DFT results

## rock-salt scandium nitride
HSE06 hybrid DFT results
volume per atom: 11.3 Å3/atom
lab value: volume = 11.46 Å³/atom (diffraction)

## CrBaTeO6 (C2)
Boltzmann equation in r2SCAN results
wave-like tunneling fraction of the lattice thermal conductivity at 300 K from the Boltzmann transport equation with r2SCAN: 8.29 %
average phonon broadening relative to mode frequency at 300 K from the BTE with the r2SCAN functional: 2.96 %

## InAu2Ag2(22-1) slab (C2/c)
r2SCAN meta-GGA results
surface formation energy: 0.84 J/m²

## CoFe4SiB2 (I4/mcm)
r2SCAN+DMFT at 600 K with a fixed double counting, paramagnetic, with an assumed rate for phonons results
ρ_DMFT(600 K): 126 μΩ·cm

## Cu2In2TeS3 (C2)
r2SCAN+rVV10 results
density: 5.26 g/cm^3
energy above the convex hull of competing phases: 27 meV atom⁻¹
cohesive energy: 3.69 eV per atom

## Bi2S3 (Pnma), (101) surface
r2SCAN+rVV10 results
surface formation energy: 0.36 J/m²

## ZrSi2O6 (C2/c)
r2SCAN meta-GGA results
net magnetization: 0.00 Bohr magnetons per atom

## PbIn4Sr3 (Cmcm)
r2SCAN meta-GGA results
unscreened plasma frequency ω_p from the r²SCAN functional: 1.76 eV
300 K resistivity of 8-nm-wide square nanowires calculated with the r²SCAN functional: 88.6 μΩ·cm
electrical resistivity due to phonon scattering at 77 K, calculated with Ziman's formula and the r2SCAN functional: 16.38 μΩ·cm
electron transport lifetime τ_tr at 300 K (Drude model, r2SCAN): 21.0 fs
temperature coefficient of resistivity (TCR) due to electron-phonon scattering at 300 K, calculated with r2SCAN: 0.342 % per K
resistivity anisotropy ρ_max/ρ_min (r2SCAN): 3.20

## Ga3Mn5 (P6_3/mcm)
r2SCAN meta-GGA results
volume per atom: 14.8 Å3/atom

## cubic antiperovskite SnCa3O
HSE06 with spin-orbit coupling results
HSE06+SOC band gap: 0.25 eV
E_inv (HSE06, negative for inverted bands): 0.25 eV

## Zn2SiSe4 (I-4), temperature: 300
r2SCAN meta-GGA results
lattice thermal conductivity along the most conductive direction at 300 K (BTE, r2SCAN): 7.65 W/m·K
lattice contribution to the thermal conductivity at 300 K (directional average, single isotope per element, r2SCAN + BTE): 7.44 W/m·K
four-phonon contribution to the total scattering rate of heat-carrying phonons at 300 K (BTE, r2SCAN): 6.8 %
phonon mean free path at 50% cumulative lattice thermal conductivity at 300 K (BTE, r2SCAN): 96.1 nm
lattice thermal conductivity κ_a at 300 K from r2SCAN BTE calculations: 7.65 W/m·K
phonon thermal conductivity along b at 300 K from r²SCAN Boltzmann transport calculations: 7.65 W/m·K

## Ni5Fe2 (C2/c)
r2SCAN meta-GGA results
shear modulus: 79 GPa
Young modulus: 209 GPa

## Hf6C5 (C2/m)
phonons alone in r2SCAN, at 300 K results
electron mean free path λ at 300 K (r2SCAN): 12.8 nm

## HgSbP(01-13) slab (P3m1)
r2SCAN+rVV10 results
remark: perhaps lowered by a distortion
surface formation energy: 0.40 J/m²

## cubic BaZrO3 (Pm-3m), (110) surface
r2SCAN meta-GGA results
surface formation energy: 1.35 J/m²

## Ba2CrNbO6 (P63/mmc)
r2SCAN meta-GGA results
largest atomic magnetic moment: 2.27 μ_B
magnetisation μ_0M: 0.00 T
energy advantage of parallel spin alignment over the best alternative arrangement: -81 meV per magnetic atom

## MnCoB3 (Cmcm), (170) surface
r2SCAN meta-GGA results
work function: 4.92 eV

## ilmenite-type magnesium metastannate (R-3), gap: HSE06, wavelength: 589, thickness: 500
r2SCAN with independent particles and HSE06's gap, at long wavelengths results
n(0) (IPA): 1.84
Δn(ω→0) in the IPA: 0.040

## Sc2InTe (R-3m)
r2SCAN, from the Fermi surface results
direction-averaged plasma frequency: 3.18 eV

## defect chalcopyrite zinc gallium telluride
G0W0 from r2SCAN (with r2SCAN's spin-orbit coupling added) results
calculated offset of the smallest direct gap above the band gap in G0W0 with SOC: 0.14 eV

## AlTiHf(10-10) slab (P6_3/mmc)
DFT (PBEsol) results
surface formation energy: 2.09 J/m²

## InZr3C2(20-21) slab (P6_3/mmc)
r2SCAN meta-GGA results
surface formation energy: 1.98 J/m²

## Al2InN3(310) slab (Cmc2_1)
r2SCAN meta-GGA results
surface formation energy: 2.05 J/m²

## GaHgSbTe (R3m)
r2SCAN meta-GGA results
compression modulus: 46 GPa

## cesium hydrosulfide (I4/m)
G0W0 from r2SCAN (with r2SCAN's spin-orbit coupling added) results
calculated lowest direct G₀W₀ quasiparticle gap including SOC: 6.03 eV
calculated offset of the smallest direct gap above the band gap in G0W0 with SOC: 0.00 eV

## chalcopyrite silver indium sulfide
r2SCAN meta-GGA results
lattice thermal conductivity along the most conductive direction at 300 K (BTE, r2SCAN): 0.99 W/m·K

## HfNF (P2_1/c)
an optimally tuned hybrid (PBE-based, with a spin-orbit correction) results
calculated E_g,dir − E_g,fund (OT hybrid functional): 0.44 eV

## Cu5Pt7 (Pmm2)
r2SCAN+rVV10 results
density: 17.04 g/cm^3
energy above the convex hull of competing phases: 35 meV atom⁻¹
cohesive energy: 5.42 eV per atom
density of states at the Fermi level: 0.71 per eV per atom

## Zn2Mn2Nb2O9 (P-3c1)
r2SCAN meta-GGA results
net magnetization: 0.00 Bohr magnetons per atom

## PtSiSb (Pbca)
r2SCAN+rVV10 results
compression modulus: 140 GPa

## MgZn3Te4 (I-42m), temperature: 300, bands: hse06, carriers: electrons, doping: 18
r2SCAN's bands fitted to HSE06's (with spin-orbit coupling) results
HSE06+SOC band gap of the bands used: 2.11 eV

## chalcopyrite silver gallium selenide
Boltzmann equation in r2SCAN results
wave-like tunneling fraction of the lattice thermal conductivity at 300 K from the Boltzmann transport equation with r2SCAN: 15.12 %
anisotropy factor κ_lat(max)/κ_lat(min) at T = 300 K from the BTE with the r2SCAN meta-GGA: 1.16
lowest directional κ_L at 300 K (r2SCAN, phonon BTE): 0.74 W/m·K
mode-averaged phonon linewidth normalized by frequency at 300 K with the r2SCAN meta-GGA: 5.0 %
κ_l,avg (300 K, phonon BTE, r2SCAN): 0.81 W/m·K
lab value: thermal conductivity = 0.011 W/(cm K), or 1.1 W/(m K) (chalcopyrite, single crystal)